formula  space group  system  functional  remark  volume [Å³/atom]  experiment
La2Ni2In  P4/mbm  -  PBE  -  23  -
cubic CrCaO3  -  under 2.5 GPa  PBEsol  -  10  -
A15 GaMo3  -  under 1.5 GPa  PBE  -  15  GaMo3 (Pm-3n) at ambient pressure: volume = 15.05 Å³/atom (45 K, diffraction)
ordered Co2Ge0.5Si0.5  #187  -  MACE-MPA-0 (machine-learned potential)  -  11  -
GaP  #166  biaxially strained by -1.5% in the (0001) plane  MACE-MPA-0 (machine-learned potential)  -  20  unstrained GaP (F-43m): volume = 20.24 Å³/atom (diffraction)
Bi2NiHf4  #140  -  PBE  -  23  -
Zr2Ni2GeSi  Pmn21  -  MACE-MPA-0 (machine-learned potential)  -  16  -
Bi2LuO4Cl  #123  biaxially strained by -1.5% in the (001) plane  PBE  -  16  unstrained Bi2LuO4Cl (P4/mmm): volume = 16.18 Å³/atom (diffraction)
WTiO4  #65  biaxially strained by -2.4% in the (001) plane  CHGNet 0.3.0 (machine-learned potential)  doubtful: it relaxed to a cell whose proportions differ from the given one's by over 8%  11  -
GeSiO3  Pm-3m  -  MACE-MPA-0 (machine-learned potential)  -  10  -
SrSnN2  P4/nmm  at 20 GPa  r2SCAN  -  15  -
Sc2YLaO6  #8  under uniaxial strain of +0.75% in the [100] direction  LDA  -  13  -
CrV2Cs3F12  #38  -  PET-OMat-S (machine-learned potential)  -  19  -
Cr17Nd2C3  #166  -  PBE  -  13  -
trigonal Te  #152  -  optB88-vdW  -  35  volume = 34.00 Å³/atom (diffraction)
ordered Ge0.5Si0.5O2  #173  under uniaxial strain of +1.5% in the [0001] direction  rigid-ion Morse (force field)  doubtful  19  -